Relaxed structures from a DFT study of interstitial Ta in ZrO2 (P21/c)

They can include metastable forms and reference structures, such as a clean host or a free molecule. Learned potentials proposed many of the starting structures, and made any amorphous part.

A periodic cell (O48TaZr24, charge -1), relaxed in DD-RSH-CAM with forces of up to 0.28 eV/Å left:
73
Lattice="6.0144 -5.2253 -5.2696 6.0144 5.2253 -5.2696 3.4302 0 10.5104" pbc="T T T"
O 8.531 0.951 -7.117
Zr 10.247 -0.178 -6.78
Zr 7.345 -2.831 -6.335
Zr 7.361 2.425 -6.335
O 9.043 -1.662 -6.05
O 10.982 1.265 -5.382
O 6.228 -1.232 -5.23
O 11.427 -1.214 -5.147
O 6.092 3.909 -5.122
O 8.154 1.75 -4.531
O 7.986 -3.252 -4.319
Zr 9.839 -2.253 -4.182
Zr 12.129 0.239 -3.752
Zr 6.989 0.25 -3.833
Zr 6.758 -5.051 -3.685
O 8.734 -0.732 -3.465
O 5.451 1.344 -2.855
O 5.226 -3.837 -2.71
O 5.988 -1.406 -2.68
O 10.603 1.312 -2.737
O 10.965 -1.427 -2.505
O 5.71 3.846 -2.467
O 7.7 0.891 -1.865
O 12.901 0.905 -1.869
O 7.641 -4.438 -1.826
Zr 4.472 -0.241 -1.75
O 2.674 0.908 -1.694
Zr 9.403 -0.206 -1.542
Zr 14.574 -0.23 -1.528
Zr 6.529 -2.85 -1.17
Zr 6.497 2.369 -1.109
O 8.307 -1.782 -0.862
O 8.191 3.48 -0.775
O 3.06 -1.566 -0.715
O 4.878 1.338 -0.21
O 10.075 1.266 -0.142
O 5.678 -1.376 -0.034
O 10.547 -1.262 0.133
Ta 3.117 0.272 0.421
O 12.407 1.701 0.749
O 7.328 -3.565 0.757
O 7.212 1.692 0.756
Zr 3.954 -2.37 1.051
Zr 8.982 -2.391 1.075
Zr 8.919 2.788 1.094
Zr 5.95 0.119 1.446
Zr 11.211 0.235 1.516
O 7.76 -0.951 1.817
O 12.895 -0.886 1.838
O 2.476 -1.041 1.89
O 7.788 4.288 1.874
O 4.215 1.179 2.243
O 9.729 -3.916 2.496
O 9.627 1.337 2.47
O 10.08 -1.357 2.732
O 4.948 -1.371 2.784
O 10.134 3.889 2.773
O 6.721 0.901 3.359
Zr 3.341 -0.263 3.746
Zr 8.497 -0.222 3.666
Zr 5.646 -2.863 4.155
Zr 5.654 2.391 4.179
O 7.312 -1.691 4.448
O 7.282 3.516 4.488
O 9.124 -3.913 5.102
O 4.098 1.237 5.082
O 9.226 1.28 5.06
O 4.483 -1.286 5.418
O 6.382 1.681 6.074
Zr 8.155 -2.414 6.294
Zr 8.057 2.831 6.373
Zr 5.203 0.158 6.787
O 6.916 -0.933 7.052
